| Crystal | Symmetry | Case | Theory | Remark | Result | experiment |
|---|---|---|---|---|---|---|
| ScAlO₃ | R3m, rhombohedral | - | GW (G0W0 from PBE) | - | computed min. direct gap 4.811 eV | - |
| ReO3-type WO₃ | - | under biaxial strain of -0.75% in the (110) plane | DFT-PBE | doubtful | electron effective mass 0.24 mₑ | unstrained WO3 (P21/c): electron mass = 0.9 m_e (298 K, approximate value) |
| Mo₃ReS₅Se₃ | P3m1, trigonal | -1.2% [11-20] uniaxial strain | r²SCAN+D3(BJ) | - | lattice constant a 3.207 Å; cell length c 25.16 Å; ρ 6.501 g cm⁻³; mean NN distance 2.434 Å; minimum distance from Re to its nearest neighbors 2.362 Å; largest Re–ligand distance in the first coordination shell 2.559 Å | - |
| InN | P-6m2, hexagonal | - | DFT (LDA) | - | atomic volume 13.0 Å3/atom | InN (P63mc): volume = 15.39 Å³/atom (diffraction) |
| Be₄HfTi₃Si₄ | P2/m, monoclinic | - | DFT-PBEsol | - | minimum distance from Si to its nearest neighbors 2.096 Å; largest Si–ligand distance in the first coordination shell 2.137 Å | - |
| cuprite-type Ag₂O | - | - | DFT (LDA) | - | single-crystal elastic constant C11 104.6 GPa; single-crystal elastic constant C12 103.4 GPa; single-crystal elastic constant C44 -4.15 GPa | - |
| Bi₂InGaO₆ | P-6m2, hexagonal | - | MACE-MPA-0 (machine-learned potential) | without LO-TO splitting | highest-frequency Γ mode without LO–TO splitting 594 1/cm | - |
| monoclinic ZrO₂ | - | under biaxial strain of -1.5% in the (010) plane | DFT (LDA) | - | largest Zr–ligand distance in the first coordination shell 2.204 Å; strain perpendicular to the (010) plane 1.101 % | - |